Crystal & Symmetry & Case & Theory & Remark & Result & expt. \\
\hline
γ-SeO2 & Pmc21 & - & HSE06+D3(BJ) & - & calculated Eg (direct) 5.496 eV & - \\
Mg5ZnS2Se2Te2 & P1 & - & r²SCANh & - & calculated Eg (direct) 2.894 eV & - \\
Ba3GeO5 & P-43m & - & HSE06 & - & calculated Eg (direct) 3.882 eV; Voigt–Reuss–Hill shear modulus 25.50 GPa; VRH-averaged elastic modulus E 68.82 GPa; stiffness matrix element C11 100.5 GPa; stiffness matrix element C12 64.19 GPa; stiffness matrix element C44 32.03 GPa & - \\
2H-ScCuO2 & P6_3/mmc & ε_[1-100] = -3%, uniaxial & PBEsol & - & calculated Eg (direct) 2.275 eV & unstrained ScCuO2 (3-layer polytype, R-3m): optical gap 3.88 eV (powder, UV-vis absorption spectra) \\
InGaAl2P2Sb2 & P2 & (001) biaxial strain, ε∥ = +2.4%, ε⊥ = 0 & LDA & doubtful: the gap is so narrow that the bands may be crossed or inverted & calculated Eg (direct) 0.068 eV & - \\
In2Ga2BN5 & R3m & - & PBE0 & - & calculated Eg (direct) 2.170 eV & - \\
2H-AgAlO2 & - & (11-20)-plane biaxial strain: -1.5% & M06-2X & - & calculated Eg (direct) 7.631 eV & - \\
Zn3BiI3 & Pm & - & r2SCAN & - & calculated Eg (direct) 0.714 eV & - \\
Al4GaN5 & Immm & - & vdW-DF-cx & - & calculated Eg (direct) 3.461 eV & - \\
MgMoTeO6 & P312 & same cell size and shape as MgMnTeO6 & mBEEF & - & calculated Eg (direct) 1.028 eV & - \\
PtN2O2 & R-3m & +4.5% biaxial strain in the (0001) plane, other dimensions held & BEEF-vdW & - & calculated Eg (direct) 1.652 eV & - \\
Cu2GaBS4 & I-4 & - & HISS & - & calculated Eg (direct) 3.525 eV & - \\
Ba3Mg2Cu2P4 & P-3m1 & - & evGW@r²SCAN & - & calculated Eg (direct) 1.290 eV & - \\
Ba3P2Se8 & R-3m & - & r2SCAN & - & calculated Eg (direct) 0.918 eV & - \\
SnSc4Se7 & P-3m1 & - & HISS & - & calculated Eg (direct) 2.150 eV & - \\
TaMnIrAl & F-43m & - & HSE06 & - & calculated Eg (direct) 1.488 eV & - \\